Computed values

19H-SiC in P3m1; PBE+D4 (remark: doubtful: it includes the strain energy of another functional's geometry); ΔHf -0.3 eV atom⁻¹ [experiment: SiC (β, cubic, F-43m): formation enthalpy = -65.3 kJ/mol (298 K)]
TiTa in Cmmm, no. 65, +3% biaxial strain in (001), no Poisson relaxation; EAM (force field); elastic strain energy 30.52 meV per atom; avg. in-plane stress (+ = tension) 8.660 GPa
Pt4SiGe3 in Pm, no. 6; r2SCAN; density of electronic states g(E) within roughly 0.2 eV on either side of the Fermi level 0.234 states/eV per atom
Zn3CdSn2O8 in Pm, -2.4% uniaxial strain along [001]; PET-OMAD-S+D3(BJ) (machine-learned potential); mean atomic volume 12 Å3/atom
LiHS in Pmc21, no. 26; PBE+D3(BJ); mean atomic volume 15 Å3/atom [experiment: volume = 15.81 Å³/atom (diffraction)]
B2 AuZn in Pm-3m, no. 221; r2SCAN; compression modulus 136 GPa [experiment: bulk modulus = 138.4 GPa (single crystal, from measured elastic constants)]
Mg4S2SeTe in P3m1, no. 156; PET-OMat-S (machine-learned potential); stiffness matrix element C44 14.16 GPa; νH 0.345; polycrystalline longitudinal sound velocity 4.758 km s⁻¹; aggregate shear-wave velocity VS 2.312 km s⁻¹; Debye temperature ΘD from the average sound velocity 259.1 K
Hf5ZrCN5 in P3m1, no. 156, under 8 GPa; r2SCAN; mean atomic volume 12 Å3/atom
MnFeIn4O8 in F-43m, no. 216; PBEsol (remark: not the ground state); mean atomic volume 13 Å3/atom
Ba3SrSn4O12 in Pmm2, no. 25, -2.4% [100] uniaxial strain; PBEsol; lattice parameter a 5.664 Å; b-axis lattice constant 8.232 Å; unit-cell parameter c 5.867 Å; crystal density 7.081 g/cm³; average nearest-neighbour interatomic distance 2.181 Å; distance from strontium to the closest atom in its first coordination shell 2.608 Å
TaNb4C5 in P-6m2, no. 187, in the TaNb4N5 lattice; r2SCAN; average nearest-neighbour interatomic distance 2.229 Å; average nearest-neighbor distance at the 6-coordinate C site 2.230 Å
TiGeO4 in P-421m, no. 113, in the SnGeO4 lattice; r2SCAN; calculated minimum direct band gap 1.693 eV
Bi2Sb2S3Se3 in R3m, no. 160, under 4 GPa; vdW-DF-cx (remark: doubtful: the gap is so narrow that the bands may be crossed or inverted); calculated band gap Eg 0.1 eV
Sr2TiRuO6 in P4/mmm, no. 123, under 3 GPa; PBEsol; density of electronic states g(E) within roughly 0.2 eV on either side of the Fermi level 0.355 states/eV per atom; spin polarization near the Fermi level 14.79 %; maximum atom-resolved spin moment 0.330 Bohr magnetons
TaCrN2 in P3m1, no. 156, ISPIN = 1; WC; density of electronic states g(E) within roughly 0.4 eV on either side of the Fermi level 0.634 states/eV per atom
Hf2GeSiO8 in I-4m2, no. 119, in the Hf2SnSiO8 lattice; revPBE; calculated band gap Eg 4.4 eV
BC8 C, +1.2% equibiaxial strain in (110); PBEsol; electron effective mass 0.43 m_e [experiment: unstrained C (diamond, Fd-3m): electron mass = 0.386 m_e (single crystal, conductivity, time-resolved cyclotron resonance)]
K4Ag2AsBi in Amm2, no. 38; PBEsol; maximum first-shell Ag–neighbour separation r_max 3.191 Å
Ge5Si3 in P3m1; PBEsol; mean atomic volume 22 Å3/atom
Rb2NaAlF6 in Fm-3m, no. 225, in the K2NaAlF6 lattice; mBJ; calculated minimum direct band gap 11.23 eV
AgCuNiSn in R3m, no. 160; LDA; calculated band gap Eg 0.0 eV
TaTi2C2Si in P-6m2, no. 187, +1.6% [11-20] uniaxial strain; SevenNet-0 (machine-learned potential); elastic strain energy 2.111 meV per atom; uniaxial normal stress (compression negative) 3.391 GPa
WMoO6 in P4mm, no. 99; WC (remark: doubtful: the gap is so narrow that the bands may be crossed or inverted); calculated minimum direct band gap 0.086 eV
α-LiSiNO; PBE+D3; reciprocal of the direction-averaged inverse hole effective mass 2.175 m_e
Tl3NbSe4 in I-43m, no. 217, +2% biaxial strain in (110), no Poisson relaxation; SevenNet-0 (machine-learned potential); elastic strain energy 2.331 meV per atom; avg. in-plane stress (+ = tension) 0.559 GPa
TiNb3Rh6Al2 in P-3m1, no. 164; PET-OMat-S (machine-learned potential); compression modulus 190 GPa
O3-NaCoO2, under 15 GPa; revPBE; reciprocal of the direction-averaged inverse hole effective mass 3.671 m_e
InAlO3 in Pm-3m, no. 221; SevenNet-l3i5 (machine-learned potential); polycrystalline longitudinal sound velocity 7.066 km s⁻¹; aggregate shear-wave velocity VS 3.738 km s⁻¹; Debye temperature ΘD from the average sound velocity 572.3 K
InGa2Al3N6 in P3m1, no. 156, -3% [0001] uniaxial strain; PBEsol; mean atomic volume 11 Å3/atom
RuCoMnNi in Pmmm, no. 47, in the RuCoPdNi lattice; PBE (remark: doubtful); density of electronic states g(E) within roughly 0.2 eV on either side of the Fermi level 1.615 states/eV per atom
GeGa2Te4 in R-3m, no. 166, in the GeSb2Te4 lattice; HSE06; calculated band gap Eg 0.0 eV
B2SbP in P-4m2, no. 115; PBE; mean atomic volume 15 Å3/atom